Computed values

| crystal | space group | case | experiment | method | remark | result |
|---|---|---|---|---|---|---|
| BaLaSn2Ge2 | P-3m1 | - | - | r2SCAN+D3(BJ) | doubtful: it includes the strain energy of another functional's geometry | E_f -0.65 eV per atom |
| zinc blende GaN | F-43m | at 4 gigapascals | GaN (P63mc) at ambient pressure: volume 11.52 Å³/atom (diffraction) | HSEsol | - | atomic volume 10.9 Å3/atom |
| Bi2O2Se | I4/mmm | - | - | HSE | - | calculated band gap E_g 1.10 eV |
| NiPt | R-3m | lattice fixed to that of CuNi | unstrained Ni0.5Pt0.5 (alloy, Fm-3m): saturation moment per atom 0.22 μB (average moment per atom) | HISS | - | total magnetic moment per atom 0.63 μB/atom |